Simulation summary

| compound | space group | system | functional | result | lab value |
|---|---|---|---|---|---|
| Cu2Ni3O5 | R-3m | - | r²SCAN | magnetic moment 0.00 μB/atom | - |
| Cu4TiSe4 | P-43m, #215 | - | DD-r²SCANH with spin-orbit coupling | computed band gap 2.05 eV | smallest direct gap = 1.35 eV (cubic, Cu-disordered, powder, UV-Vis spectrophotometry) |
| NaH2AsO4 | P21/c, #14 | - | r²SCAN+rVV10 | density 3.97 g/cm³; energy above competing phases 80 meV/atom; cohesive energy 3.91 eV/atom | - |
| double perovskite Sr2CrOsO6 | R-3, #148 | transition: Curie | r²SCAN linear response, mean field | mean-field Curie temperature by linear response 797 K | - |
| NiScAsO6 | P312, #149 | element: Li | r²SCAN+U | mean binding energy of Li in the voids 3.08 eV per atom; mean voltage on filling with Li 3.08 V; swelling on filling with Li 4.7 %; Li atoms taken up per formula unit 1; energy above rivals once filled with Li 131 meV per atom | - |
| CaThMo2O6 | Pmn21, #31 | - | r²SCAN | formation energy -2.76 eV/atom | - |
| Th3Co | Cmcm, #63 | - | PBEsol | volume 25.2 Å³/atom | - |
| Au2Sc3F15 | P-1, #2 | - | r²SCAN+rVV10 | magnetic moment 0.00 μB/atom | - |
| TlAl2TeBr5 | P-1, #2 | - | HSEsol | computed band gap 4.41 eV | - |
| LaAuO | P4/nmm, #129 | - | PBE | computed band gap 0.31 eV | - |
| Ba2MnSbO6 | I4/mmm, #139 | - | r²SCAN | density 6.76 g/cm³; cohesive energy 5.14 eV/atom | - |
| V2CoB2H | P4/mbm, #127 | - | r²SCAN | largest atomic moment 0.60 μB; magnetisation 0.41 T; size of the spin polarisation at Fermi level 21 %; lead of parallel spins over the best other order 24 meV per magnetic atom | - |